First-principles data

According to DFT (LDA), the potassium platinum hydride K2PtH4 in I4/mmm has a V/N of 16.6 Å3/atom.
According to PET-OMAD-S (machine-learned potential), the Ba-Sr-Sn compound Ba3Sr5Sn16 in Pm has a heat of formation of -0.54 eV per atom.
According to SOGGA, NaCa2PO in P4/mmm has a Debye temperature ΘD from the average sound velocity of 540.2 K.
According to DFT-r2SCAN, the W-Rh-Pt compound W3Rh2Pt in P4/mmm has an electron-phonon resistivity at 300 K of 12.4 uOhm cm.
According to MS0, GaAlPSb in P-4m2 (at 1.5 GPa) has a V/N of 24.1 Å3/atom.
At the PBEsol+DMFT level, SrMo2Si2C in P4/mmm shows a computed electronic band gap of 0.00 eV.
According to r2SCAN+D3(BJ), 1T-SnSe2 in P-3m1 has a frequency of the lowest Γ-point optical mode (negative values denote imaginary frequencies) of 122.7 cm⁻¹, a direction-averaged lattice contribution to the thermal conductivity at 300 K of 6.986 W/mK, a κph(300 K) perpendicular to the c axis of 9.746 W/mK and a mean phonon thermal conductivity κph at 300 K, excluding phonon-isotope scattering of 7.118 W/mK. When it is measured, the thermal conductivity is 6.9 W/(m K) (single crystal, in the basal plane, 300 K, laser flash).
At the DFT-PBEsol level, Cd2Zn3SSe4 in R3m (-4.5% biaxial strain in the (11-20) plane) shows an E_strained − E_unstrained of 30.93 meV per atom and an average in-plane stress (tensile positive) of -4.508 GPa.
According to DFT-r2SCAN, GeSiO4 in Cmmm ((010)-plane biaxial strain: +1.6%, cell clamped out of plane) has a computed electronic band gap of 3.50 eV.
At the DFT-r2SCAN level, Zr3GeO8 in I-42m ([001], [110] shear strain component = +1.5%) shows an E_strained − E_unstrained of 0.218 meV per atom and a stress in shear of 0.428 GPa.
At the PET-OMat-S (machine-learned potential) level, TiRh2Cu in P4/mmm shows a frequency of the lowest Γ-point optical mode (negative values denote imaginary frequencies) of 145.1 cm⁻¹.
According to HISS+SOC, ScSbSe in P4/nmm (under uniaxial strain of +1.5% in the [001] direction) has a computed electronic band gap of 0.00 eV.
According to DFT-HSE06, SrYAl2 in Amm2 (remark: doubtful: it relaxed to a cell whose proportions differ from the given one's by over 8%) has a computed electronic band gap of 0.00 eV.
At the AM05 level, Hf2ZrCo3Ni3Ga3 in Imm2 shows a total magnetic moment per atom of 0.00 μB/atom.
According to DFT-r2SCAN, SnGeSeTe in R3m has a lattice parameter along the a axis of 4.205 Å, a cell length c of 22.13 Å, a volumetric mass density of 5.850 g cm⁻³, a mean nearest-neighbour distance of 2.825 Å, a minimum first-shell distance around Sn of 2.820 Å and a distance from Sn to its farthest first-shell neighbor of 2.820 Å.
At the DFT-HSE06 level, BaZnOS in P3m1 shows a lattice parameter along the a axis of 4.026 Å, a cell length c of 6.140 Å, a volumetric mass density of 4.832 g cm⁻³, a mean nearest-neighbour distance of 2.194 Å and an average nearest-neighbor distance around Ba (CN = 3) of 2.510 Å.